r2SCAN+rVV10 run on AsF5 (arsenic(V) fluoride) (I4/m) finished: mean atomic volume = 12.2 Å³/atom; vs experiment: AsF5 (P63/mmc): volume = 15.42 Å³/atom (diffraction)
r²SCAN run on ScPd7Si2 (I4/mmm) finished: Sc 3d PDOS at EF (states/eV/Sc atom) = 0.30, Pd 4d PDOS at EF (states/eV/Pd atom) = 0.13, Si 3p PDOS at EF (states/eV/Si atom) = 0.33